DFT results

Q: What does GFN1-xTB (tight binding) give for In2GaAl2P5 (space group I-4m2) (+1.5% shear strain between [110] and [001])?
A: The energy relative to the unstrained cell is 0.648 meV/atom and the shear stress is 0.599 GPa.

Task: estimate the r2SCAN0 result for ordered Cd0.5Zn0.5S0.75Se0.25 (space group Cmm2, No. 35) (+1.2% strain applied along the [010] axis).
Answer: calculated smallest direct gap 3.162 eV

Task: estimate the BEEF-vdW result for AlB2P2Sb (space group P3m1, No. 156).
Answer: transverse speed of sound in a polycrystal 4.459 km/s and elastic Debye temperature 569.1 K

Task: estimate the r²SCAN result for delafossite InCuO2.
Answer: volume 13.7 Å³ per atom
As measured, InCuO2 (R-3m) has a volume of 13.60 Å³/atom (diffraction).

Q: What does MACE-MPA-0 (machine-learned potential) give for Hf4RhZn (space group P4/mmm, No. 123) (under biaxial strain of +2% in the (001) plane) (remark: without LO-TO splitting)?
A: The highest zone-center phonon is 155 cm⁻¹.

Task: estimate the r²SCAN result for Mg4Zn2S4TeSe (space group Cm).
Answer: mean electronic relative permittivity 4.665 and long-wavelength refractive index (mean over directions) 2.160

Q: What does r2SCAN+rVV10 give for InAl2N3 (space group I-4m2, No. 119) (+1% biaxial strain parallel to (001), zero out-of-plane strain)?
A: The calculated smallest direct gap is 2.098 eV.

Q: What does r²SCAN give for V8Ir (space group I4/mmm, No. 139)?
A: The formation energy is -0.26 eV per atom.

Task: estimate the PBEsol result for InGeTe2 (space group R-3m, No. 166).
Answer: volume 27.4 Å³ per atom

Q: What does r²SCAN give for Ti3C2Ge (space group P63/mmc) (-1.6% biaxial strain in the (0001) plane)?
A: The resistivity from phonons at 300 K (in the basal plane) is 14.83 μΩ cm, the resistivity from phonons at 300 K (along c) is 21.42 μΩ cm, the electron-phonon coupling constant λ is 0.294 and the electrons' mean free path at 300 K is 10.26 nm.
When unstrained Ti3C2Ge (312 MAX phase, P63/mmc) is measured, the resistivity is 28 μΩ cm (300 K). When unstrained Ti3C2Ge (P63/mmc) is measured, the resistivity is 28.6 μΩ cm (ceramic).

Q: What does LDA give for Na2In3Br5 (space group C2/m, No. 12) (remark: doubtful: it includes the strain energy of another functional's geometry)?
A: The formation energy is -1.15 eV per atom.

Q: What does PBEsol give for Ga6NP5 (space group Pmm2, No. 25)?
A: The volume is 18.4 Å³ per atom.

Q: What does rSCAN give for ordered HgSn0.5Si0.5Bi2 (space group I-4, No. 82)?
A: The density of states within about 0.4 eV of the Fermi level is 0.188 states/eV per atom.

Task: estimate the PBEsol result for ThCr2Si2-type SrCo2Si2 (space group I4/mmm) (-0.5% biaxial strain in the (001) plane).
Answer: volume 15.8 Å³ per atom

Q: What does AM05 give for D0a TiCu3 (-1% strain applied along the [010] axis)?
A: The density of states within about 0.2 eV of the Fermi level is 0.672 states/eV per atom.

Task: estimate the LDA+U result for copper gallium sulfide (space group R-3m, No. 166).
Answer: volume 18.4 Å³ per atom
Experimentally, CuGaS2 (I-42d) has a volume of 18.75 Å³/atom (diffraction).

Q: What does HISS give for HgAl4As4S (space group R3m, No. 160)?
A: The electron effective mass is 0.18 electron masses.

Q: What does PET-OMat-S (machine-learned potential) give for CsLi2P (space group R-3m, No. 166)?
A: The formation energy is -0.55 eV per atom.

Task: estimate the TM result for In4Al2AsSb5 (space group P3m1, No. 156) (under biaxial strain of +1% in the (0001) plane).
Answer: calculated band gap 0.00 eV

Q: What does HSE06 give for AuCuAl2O4 (space group P-6m2, No. 187)?
A: The calculated smallest direct gap is 2.871 eV.

Task: estimate the PET-OMat-S (machine-learned potential) result for MgCd3Te4 (space group C2/m).
Answer: volume 29.0 Å³ per atom

Task: estimate the PBEsol result for Ga6P3As2Sb (space group P-4m2).
Answer: bulk modulus 73 GPa

Q: What does HSEsol give for tetragonal diiron boride?
A: The magnetic moment is 1.72 μB per atom.
As measured, it has a saturation moment per atom of 1.27 μB (extrapolated to 0 K).

Task: estimate the r2SCAN+D3(BJ) result for 1T-tin disulfide (sheared by +3% between the [11-20] and [1-100] axes).
Answer: mean distance to the nearest neighbour 2.548 Å, shortest distance from S to its first shell of neighbours 2.548 Å and longest distance from S to its first shell of neighbours 2.590 Å